DFT results

In4P3As (I-42m) was studied in mBJ, where its hole mass (harmonic mean over directions) equals 0.211 m_e.
distrontium rhodate (I4/mmm) was studied in WC, where its density of states within about 0.2 eV of the Fermi level equals 0.438 states/eV per atom, its spin polarisation near the Fermi level equals -38.84 % and its largest spin moment on one atom equals 0.531 μB.
Within DFT (PBE), a 2D form of lead(II) oxide (uniaxial strain of +1.2% in the sheet plane, transverse to the shortest primitive vector) is found to have an electron affinity of 1.96 eV.
Within DFT (PBEsol), Cs2AuCl4 (I4/mmm) is found to have a formation energy of -1.32 eV per atom.
Within PW91, α-CsPbI3 (Pm-3m) is found to have a hole mass (harmonic mean over directions) of 0.159 m_e.
Within DFT (r2SCAN), Fe13Mn3 intermetallic (P4/mmm) (remark: doubtful: the cell isn't fully relaxed) is found to have a magnetic moment of 2.76 μB per atom.
ceria (P42/mnm) was studied in DFT (PBE), where its theoretical smallest direct gap equals 2.005 eV. When CeO2 (cubic fluorite, Fm-3m) is measured, the smallest direct gap is 3.27 eV (powder, UV-vis absorption).
wurtzite cadmium telluride (P63mc) ((0001) plane strained biaxially by +1%) was studied in revPBE, where its lowest optical phonon at the zone centre (negative if imaginary) equals 29.75 cm⁻¹.
Within DFT (PBEsol), RuMnO4 (ruthenium manganese oxide) (Cmmm) (remark: doubtful) is found to have a magnetic moment of 0.25 μB per atom.
BiVS4 (bismuth vanadium sulfide) (P-6m2) was studied in DFT (r2SCAN), where its density of states within about 0.2 eV of the Fermi level equals 0.504 states/eV per atom, its spin polarisation near the Fermi level equals 17.48 % and its largest spin moment on one atom equals 1.156 μB.
ScAlN2 (P4/mmm) was studied in PBE+D2, where its volume equals 10.1 Å³ per atom.
Cs3Ti2CrF12 (cesium titanium chromium fluoride) (Amm2) was studied in HSEsol, where its theoretical band gap equals 0.00 eV.
Within DFT (PBE), FeZnSSe (Cm) ((001) plane strained biaxially by +0.8%) is found to have a volume of 21.2 Å³ per atom.
Ni5B (I4/mmm) was studied in DFT (PBE), where its density of states within about 0.2 eV of the Fermi level equals 1.003 states/eV per atom, its spin polarisation near the Fermi level equals -39.68 % and its largest spin moment on one atom equals 0.457 μB.
Within PBE0@PBE, palmierite-type Sr3P2O8 (uniaxial strain ∥ [11-20]: +2%) is found to have a theoretical band gap of 8.15 eV.
rutile titanium dioxide ([100]–[001] shear strain: +0.75%) was studied in DFT (PBEsol) (remark: doubtful), where its electron effective mass equals 0.82 electron masses. Experimentally, unstrained TiO2 (anatase, I41/amd) has an electron mass of 1 m_e (smallest effective mass, slightly oxygen-deficient).
BaLi2S2 (barium lithium sulfide) (P-3m1) was studied in HSE06@PBE, where its theoretical band gap equals 3.70 eV.
AuCu3 intermetallic (Pm-3m) (fixed AuAg3 cell) was studied in DFT (PBEsol), where its bulk modulus equals 25 GPa. Experiment gives unstrained AuCu3 (phase not stated) a bulk modulus of 151.8 GPa (300 K, cubic, from single-crystal elastic constants).
Ti2IrCu intermetallic (P4/mmm) was studied in DFT (PBEsol), where its formation energy equals -0.48 eV per atom.
Within DFT (PBE), face-centered cubic hafnium is found to have a density of 13.20 g/cm³, a mean distance to the nearest neighbour of 3.167 Å, a lattice constant a of 4.479 Å and a shortest distance from Hf to another atom of 3.167 Å. In experiments on Hf (alpha, hcp, P63/mmc), the density is 13.09 g/cm³.
BiGaN2 (bismuth gallium nitride) (R-3m) was studied in revPBE, where its formation energy equals 0.56 eV per atom.
K2CoP2O7 (P-421m) was studied in PBE+U, where its magnetic moment equals 0.00 μB per atom.
Within DFT (PBE), cubic SrSnO3 (Pm-3m) is found to have a lowest optical phonon at the zone centre (negative if imaginary) of 61.09 cm⁻¹.
Within DFT (PBE), Mg2SSe (P3m1) (external pressure of 2 GPa) is found to have a hole mass (harmonic mean over directions) of 0.650 m_e.
Within Stillinger-Weber (force field), Cd2SSe (P3m1) is found to have a shear modulus (Hill average) of 35.97 GPa, a Young's modulus (Hill average) of 89.21 GPa, an elastic constant C11 of 107.1 GPa, an elastic constant C12 of 34.41 GPa, an elastic constant C13 of 30.06 GPa and an elastic constant C33 of 111.5 GPa.
YZn2 intermetallic (Fd-3m) (fixed HfZn2 cell) was studied in DFT-LDA, where its density of states within about 0.2 eV of the Fermi level equals 0.495 states/eV per atom.
Within DFT (PBE), VCrRh2B2 (vanadium chromium rhodium boride) (P-62m) is found to have a largest spin moment on one atom of 0.000 μB.
Mn2Fe3 intermetallic (Fmmm) ((001) plane strained biaxially by -1.2%) was studied in MACE-MPA-0 (machine-learned potential), where its volume equals 10.9 Å³ per atom.
Rb2K2Ni3O6 (rubidium potassium nickel oxide) (C2/m) was studied in DFT (r2SCAN), where its magnetic moment equals 0.15 μB per atom.
Within DFT (PBEsol), AlNbC2 (aluminum niobium carbide) (P-6) (remark: doubtful: it includes the strain energy of another functional's geometry) is found to have a formation energy of 0.44 eV per atom.
Within PBE+D3, LiCuAsCl (Pmmn) is found to have a density of states within about 0.2 eV of the Fermi level of 0.218 states/eV per atom.
Al4N3F3 (C2) was studied in HSE06@PBE, where its theoretical smallest direct gap equals 4.699 eV.